monoclinic nickel palladium silicide NiPdSi<sub>2</sub> in P2<sub>1</sub>/m, #11 by MACE-MPA-0 (machine-learned potential) → bulk elastic modulus 159 GPa
rhombohedral rubidium yttrium sulfide RbYS<sub>2</sub> in R-3m, #166, -1% isotropic strain within the (11-20) plane by PET-OMAD-S (machine-learned potential) → cell volume per atom 26.0 Å³/atom; vs experimental value: unstrained RbYS2 (R-3m): volume = 26.95 Å³/atom (302 K, diffraction)
α-PbO2-type magnesium dihydride, +2% isotropic strain within the (001) plane by DFT-HSE06 → calculated min. direct gap 4.789 eV
monoclinic Pd-Cu-Al-Sn compound PdCu<sub>4</sub>Al<sub>4</sub>Sn in Cm, #8, +0.5% isotropic strain within the (001) plane by DFT-PBEsol → a-axis lattice constant 12.39 Å, lattice parameter b 4.178 Å, lattice parameter c 7.003 Å, crystallographic density D<sub>x</sub> 6.550 g/cm^3, average nearest-neighbor distance 2.487 Å, shortest Al–X distance (X in the first shell) 2.395 Å
orthorhombic Ge<sub>2</sub>N<sub>2</sub>O in Cmc2<sub>1</sub>, #36, -1% uniaxial strain parallel to [001] by LDA+SOC → average electron effective mass 0.32 m₀
monoclinic cobalt nickel germanide CoNiGe<sub>2</sub> in P2<sub>1</sub>, #4, fixed CoPdGe<sub>2</sub> cell by DFT-PBEsol → calculated band gap E<sub>g</sub> 0.00 eV
monoclinic cadmium mercury zinc sulfide Cd<sub>4</sub>HgZnS<sub>6</sub> in Cm, #8, P = 2 GPa by HSE06@PBE → calculated min. direct gap 1.756 eV
CaGe2 in I4/mmm by DFT-r2SCAN → electronic density of states near the Fermi level (within about 0.2 eV) 0.337 states/eV per atom, Fermi-surface average of v<sub>F</sub> 10.43 10⁵ m/s
rhombohedral KBiS<sub>2</sub> (potassium bismuth disulfide) in R-3m, #166 by DFT-PBE → static k value 43.0
CoPd2Au2Cu in Pm, +1% biaxial strain in the (001) plane by DFT-PBE → net spin moment 0.38 Bohr magnetons per atom
zinc-blende cadmium(II) telluride by DFT-PBEsol → calculated band gap E<sub>g</sub> 0.76 eV; vs experimental value: band gap = 1.5 eV (sphalerite, at Γ)
monoclinic lead tin sulfide PbSnS<sub>2</sub> in Cm, #8, -3% isotropic strain within the (010) plane by DFT-PBEsol → E<sub>strained</sub> − E<sub>unstrained</sub> 16.59 meV per atom, mean in-plane stress (negative in compression) -3.573 GPa